Simulation summary

| compound | symmetry | case | lab value | functional | remark | result |
|---|---|---|---|---|---|---|
| SnPt2SSe5 | P3m1 | +3% biaxial strain in (0001), no Poisson relaxation | - | r²SCAN+D3(BJ) | - | near-Fermi-level density of states (DOS, window half-width ≈ 0.2 eV) 0.104 states/eV per atom; E_strained − E_unstrained 23.59 meV/atom; average of the two in-plane principal stresses (tension taken as positive) 5.350 GPa |
| LaMnO3 | R-3 | - | LaMnO3 (Pnma): formation enthalpy -1425 kJ/mol (298.15 K, experimental standard enthalpy) | r²SCAN | not the ground state | E_form -3.03 eV/atom |
| Nb2Pd3Ag | P4mm | - | - | r²SCAN | - | volume 16.2 Å³ per atom |
| Hf5C4O | R-3m | with the lattice vectors of Ti5C4O | - | SOGGA | - | near-Fermi-level density of states (DOS, window half-width ≈ 0.2 eV) 0.237 states/eV per atom |
| ordered Mg0.5Zn0.5Se | Aem2 | - | - | HSE06 | - | calculated VBM–CBM gap 2.96 eV |
| FePt2Ni | P4/mmm | - | - | PBEsol | - | magnetic moment 1.17 μB per atom |
| Ce2TiO6 | P-3m1 | - | - | optB86b-vdW | doubtful | electron effective mass 4.04 m₀ |
| Co5Pd4Ni | P3m1 | - | - | EAM (force field) | - | Hill shear modulus 56.05 GPa; Hill Young's modulus EH 151.7 GPa; single-crystal elastic constant C11 263.3 GPa; single-crystal elastic constant C12 154.6 GPa; single-crystal elastic constant C13 115.4 GPa; single-crystal elastic constant C33 261.4 GPa |
| In4Ta2O11 | P-1 | - | - | r²SCAN | - | volume 12.6 Å³ per atom |
| CuFeBr2I2 | P1 | ε_biax = +2% in the (001) plane | - | HSE06 | - | volume 37.8 Å³ per atom |
| Cs2InCl5 | P4/mmm | - | - | PBEsol | - | single-crystal elastic constant C33 48.00 GPa; single-crystal elastic constant C44 4.63 GPa; isotropic Poisson ratio (VRH) 0.276; longitudinal sound velocity vl (polycrystalline) 2.453 km s⁻¹; polycrystalline shear wave velocity 1.365 km s⁻¹; Debye temperature ΘD from the average sound velocity 138.6 K |
| ordered CsCaAs0.5Sb0.5 | P4mm | - | - | r²SCAN | - | single-crystal elastic constant C33 29.89 GPa; single-crystal elastic constant C44 5.81 GPa; isotropic Poisson ratio (VRH) 0.278; longitudinal sound velocity vl (polycrystalline) 2.996 km s⁻¹; polycrystalline shear wave velocity 1.661 km s⁻¹; Debye temperature ΘD from the average sound velocity 160.3 K |
| high-temperature BaSiO3 | - | +2.4% biaxial strain in (001), no Poisson relaxation | - | HSE06 | - | calculated VBM–CBM gap 6.16 eV |
| In2Al7 | P-31m | - | - | PBEsol+D3(BJ) | - | calculated VBM–CBM gap 0.00 eV |
| WCo2Zn | P4/mmm | -2.4% biaxial strain in the (001) plane | - | r²SCAN | - | near-Fermi-level density of states (DOS, window half-width ≈ 0.2 eV) 0.629 states/eV per atom; average band velocity magnitude at EF 4.446 10⁵ m/s; average of the two in-plane principal stresses (tension taken as positive) -7.898 GPa |
| Ba4PBiO | I4mm | - | - | r²SCAN | - | volume 35.1 Å³ per atom |
| Sr2RuFeO6 | C2/m | ε = +1% along [100], all other strain components zero | - | PET-OMat-S (machine-learned potential) | - | E_strained − E_unstrained 0.966 meV/atom; σ (uniaxial, tension positive) 2.451 GPa |
| Pb2Mg2SSe3 | P3m1 | - | - | HSE06 | - | electron effective mass 0.45 m₀ |
| CaNbO3 | Pm-3m | with the lattice vectors of CaVO3 | - | optB88-vdW | - | near-Fermi-level density of states (DOS, window half-width ≈ 0.2 eV) 0.198 states/eV per atom |
| BaAuAl | Pnma | - | - | WC | - | calculated VBM–CBM gap 0.00 eV |
| Ba2Pb4TiO8 | I4/mmm | - | - | MACE-MPA-0 (machine-learned potential) | - | lowest ω_opt(Γ) (< 0 if imaginary) -215.4 cm⁻¹ |
| Ca2TeCl2 | P-3m1 | - | - | LDA | - | bulk modulus 48 GPa |
| NbRuMo4 | Cmmm | - | - | HISS | - | calculated VBM–CBM gap 0.00 eV |
| Rh6Pt | C2/m | - | - | r²SCAN | - | near-Fermi-level density of states (DOS, window half-width ≈ 0.2 eV) 1.347 states/eV per atom |